DFT results

WMo3N4 (P3m1) (P3m1 order with 12% unlike pairs) was studied in PBEsol, where its mean density of states in a window of roughly ±0.4 eV centred on EF equals 0.384 states/eV per atom.
Within PBE, a free-standing 2D crystal of ScSbSe2Te is found to have a min. optical phonon freq. at Γ (imag. as negative) of 51.85 cm-1.
CdMnO2 (R-3m, No. 166) was studied in LAK (remark: not the ground state; doubtful), where its mean density of states in a window of roughly ±0.2 eV centred on EF equals 0.057 states/eV per atom and its electron spin polarization in an energy window around EF equals 88.43 %.
Within PBEsol, RuNiSi2 (P4/mmm) is found to have a mean density of states in a window of roughly ±0.2 eV centred on EF of 0.340 states/eV per atom, an average Fermi velocity of 4.782 10⁵ m/s, a GH of 81.20 GPa, an E_VRH of 218.8 GPa, a single-crystal elastic constant C11 of 352.5 GPa and a single-crystal elastic constant C12 of 176.5 GPa.
Within PBE, a sheet of LuNbN2Br2 (remark: doubtful) is found to have an E_vac − E_CBM of 5.8 eV.
GaAl2N3 (P3m1) was studied in PET-OMat-S (machine-learned potential), where its min. optical phonon freq. at Γ (imag. as negative) equals 148.0 cm-1.
ScAl3N4 (Pmm2, No. 25) (with the lattice vectors of GaAl3N4) was studied in r2SCAN (remark: without LO-TO splitting), where its top zone-centre optical mode equals 817 cm-1.
YRuB (P-62m, No. 189) was studied in PET-MAD-S 1.6 (machine-learned potential), where its volume equals 15 A^3/atom.
Within PBEsol, W2RuAl5 (P4/mmm) (+2.25% shear strain between [100] and [001]) is found to have a mean density of states in a window of roughly ±0.2 eV centred on EF of 0.560 states/eV per atom and a shearing stress (τ) of 2.240 GPa.
Experimentally, CdF2 (Fm-3m) has a static permittivity of 8.33 (300 K, at 0.1-10 MHz). fluorite CdF2 was studied in PBEsol, where its εs equals 8.
Measurements on CaFBr (P4/nmm) find a = 3.883, c = 8.05 Å. PbFCl-type CaFBr was studied in PBEsol, where its density ρ equals 3.885 g cm⁻³, its average nearest-neighbor distance ⟨dNN⟩ equals 2.565 Å, its lattice parameter along the a axis equals 3.839 Å, its unit cell dimension c equals 8.062 Å and its average of the 13 shortest interatomic distances from the Br site equals 3.423 Å.
In3AlO6 (R3, No. 146) was studied in PBEsol, where its calculated band-gap energy equals 1.5 eV.